With r2SCAN, we obtain for As₃Mn₂O₁₂Pr (space group P3) (remark: 4f moments left out; the magnetic order is undecided) a magnetic moment per atom of 0.11 μB/atom.
With PBE, we obtain for CrGdS₃ (space group Pnma) an average volume per atom of 19.3 Å³ per atom.
Calculations on I₄La₄O₄Te₃ (space group P2) with r²SCAN+rVV10 yield a magnetic moment per atom of 0.00 μB/atom.
Calculations on Fe₅NbO₁₁Sr (space group P6₃mc) with r²SCAN+U yield a theoretical density of 5.17 g/cm3 and an E_hull (compound itself excluded from the hull) of 40 meV per atom.
Calculations on K3LuV2O8 (space group P-3m1) with r²SCAN+rVV10 yield a shear modulus of 32 GPa and a Young's modulus (Y) of 80 GPa.
With HSE06, we obtain for AuCl₁₀Cs₄Sb (space group I4/mmm) a theoretical energy band gap of 1.19 eV.
Calculations on DyLi₃S₃ (space group Pm) with r2SCAN yield an average volume per atom of 19.4 Å³ per atom.
Calculations on CaHg₂Pt (space group Cmcm) with r2SCAN yield an average volume per atom of 22.3 Å³ per atom.
With r2SCAN, we obtain for zircon-type bismuth vanadate an average volume per atom of 14.3 Å³ per atom. As measured, it has a volume of 14.63 Å³/atom (diffraction).
Calculations on cubic strontium fluoride (space group Fm-3m) with r²SCAN+rVV10 yield a theoretical density of 4.36 g/cm3 and an atomisation energy per atom of 5.52 eV atom⁻¹. Measurements on SrF2 (Fm-3m) find a density of 4.277 g/cm³ (fluorite, from X-ray cell) and a cohesive energy of 1534 kJ/mol (atomization energy of the solid, per formula unit).
Calculations on BrInSb₂Se₄ (space group C2/m) with r²SCAN+rVV10 yield a theoretical density of 5.65 g/cm3, an E_hull (compound itself excluded from the hull) of -8 meV per atom and an atomisation energy per atom of 3.07 eV atom⁻¹.
Calculations on LiCoPO4 (space group Cmcm) with r²SCAN+U yield a volume expansion on Li insertion, relative to the empty host of 7.9 %, an average voltage for full Li extraction of 4.32 V, an average Li binding energy of 4.32 eV atom⁻¹, a decomposition energy after full lithium extraction (negative if stable) of 7 meV per atom and an energy relative to competing phases after complete removal of lithium of 7 meV per atom.